First-principles data

With DFT (PBE), we obtain for an atomically thin sheet of Ge<sub>4</sub>S<sub>3</sub>Te an E<sub>form</sub> of -0.15 eV per atom.

Calculations on delta-HfN with DFT-LDA yield a unit-cell edge length a of 4.466 Å. Experiment gives it a = 4.526 Å (cubic).

With PET-MAD-S 1.6 (machine-learned potential), we obtain for the (1 0 0) face of orthorhombic K<sub>2</sub>S<sub>3</sub> [Cmc2<sub>1</sub>] (film thickness 11.0 Å) a surface energy per unit area of 0.29 J/m2.

With DFT (PBEsol), we obtain for monoclinic Sb<sub>4</sub>SeTe<sub>5</sub> [Cm] a smallest interatomic separation of 2.783 Å.

Calculations on HfSSe [P2/m] with DFT-LDA yield an average electron effective mass of 0.41 m0.

Calculations on Hg<sub>In</sub> in orthorhombic Ag<sub>6</sub>InSn [Pmm2] (1/4 substitution) with r²SCAN+rVV10 yield a ΔE<sub>sub</sub> of -0.06 eV.

With PET-OMat-S (machine-learned potential), we obtain for Cd substituting for Ga (site 1 of 2) in In2GaN3 [P3m1] (1 in 6) a ΔE<sub>sub</sub> of 2.02 eV.

With DFT-LDA, we obtain for cubic Ca<sub>6</sub>Ge<sub>2</sub>OS [Fm-3m] (remark: doubtful) a Hill shear modulus of 38.15 GPa, a modulus of elasticity (Hill average) of 93.61 GPa, a ν (Hill average) of 0.227, a v<sub>L</sub> (polycrystal) of 5.857 km s⁻¹, a polycrystalline transverse sound velocity of 3.482 km s⁻¹ and a Debye temperature from elastic constants of 404.2 K.

Calculations on neutral V<sub>S</sub> (site 2 of 5) in rhombohedral Cd<sub>7</sub>S<sub>5</sub>Te<sub>2</sub> [R3m] (calculated in a cell of 42 atoms) with HSE06 hybrid DFT yield a computed width of the largest electronic gap close to E<sub>F</sub> of 0.584 eV and a computed gap between the highest occupied and lowest unoccupied levels of 0.584 eV.

Calculations on trigonal MgNb<sub>2</sub>O<sub>9</sub>Pb<sub>3</sub> [P-3m1] with r²SCAN+rVV10 yield a mean atomic volume of 13.0 Å^3/atom.

With HSE06@PBE, we obtain for Cs2SnBr2I4 [Imm2] a computed band gap of 1.25 eV. In experiments on Cs2SnBr2I4 (alloy, Fm-3m), the band gap is 1.4 eV (film, from diffuse reflectance spectra).

Calculations on orthorhombic AlAs<sub>2</sub>Ga<sub>3</sub>N<sub>2</sub> [Cmm2] with DFT-LDA (remark: doubtful) yield a DOS within ~0.4 eV of E<sub>F</sub> of 0.128 states/eV per atom.

Calculations on triclinic C<sub>2</sub>CuN<sub>2</sub>S<sub>2</sub> [P-1] with PBE+D3(BJ) (remark: not the ground state) yield a mean atomic volume of 17.0 Å^3/atom. In the lab, it shows a volume of 17.25 Å³/atom (300 K, diffraction).

Calculations on the (11-20) face of rhombohedral AlGaSb<sub>2</sub> [R3m] (film thickness 8.7 Å) with AM05 (remark: doubtful: it includes the strain energy of another functional's geometry) yield a surface energy per unit area of 0.53 J/m2.

Calculations on a (001)-oriented film of HgNa (t ≈ 8 Å, outermost Hg atoms replaced with Pb) with r2SCAN meta-GGA yield a DOS within ~0.2 eV of E<sub>F</sub> of 0.353 states/eV per atom.

With TPSS, we obtain for rhombohedral AlGaO<sub>6</sub>Sc<sub>2</sub> [R3] a mean atomic volume of 10.4 Å^3/atom.